Computed values

formula; symmetry; theory; remark; mean atomic volume [Å³/atom]; lab value
NaKCl2; Cmcm, #63; r²SCAN; -; 28.4; -
zinc-blende GaN; F-43m; r²SCAN; -; 11.4; GaN (P63mc): volume = 11.52 Å³/atom (diffraction)
Ni2Pt2GeSi3; Pm, #6; PBE; -; 14.3; -
BaEuO2; P4/mmm, #123; PBE; -; 19.1; -
stetindite (CeSiO4); -; SevenNet-l3i5 (machine-learned potential); -; 13.0; volume = 12.49 Å³/atom (diffraction)
MnTe2; Pa-3; PBE; doubtful; 24.5; volume = 27.89 Å³/atom (diffraction)
WZrSi2; Pmc21, #26; PBE; -; 15.9; -
Nb8FeCoSi2; P422, #89; r²SCAN; -; 15.9; -
Al2PAs; Pmn21, #31; LDA; -; 21.2; -
MgCdSSe; R3m, #160; MACE-MPA-0 (machine-learned potential); -; 26.7; -
SiO2; P6422, #181; PBEsol; -; 14.0; volume = 13.23 Å³/atom (diffraction)
Cu6In3ScGa2O12; P-31m, #162; PBE; -; 13.3; -
Y2Sc3InAl2N8; Pm, #6; PET-MAD-S 1.6 (machine-learned potential); -; 11.5; -
Te5Se; P1, #1; PBE; -; 33.9; -
CuPt-ordered InGaSb2; -; PBEsol; -; 31.4; -
GaAlSe3; Cm, #8; PET-OMAD-S (machine-learned potential); -; 22.1; -
Hf5Zr; P-6m2; PBEsol; -; 21.4; -
PbFCl-type BaFCl; -; SevenNet-l3i5+D3(BJ) (machine-learned potential); -; 23.6; volume = 23.56 Å³/atom (diffraction)
HfTiO4; Pmmm, #47; PBEsol; -; 11.4; -
ZnGeTe3; Pm, #6; PBEsol; -; 27.5; -
ScGaO3; R-3; MACE-MPA-0 (machine-learned potential); -; 11.0; -
SnGeO4; P-421m, #113; SevenNet-0+D3(BJ) (machine-learned potential); -; 10.9; -
Al3InGa2P2Sb4; C2, #5; r²SCAN; -; 26.9; -
BaPbHfZrO6; Pmmm, #47; r²SCAN; -; 14.5; -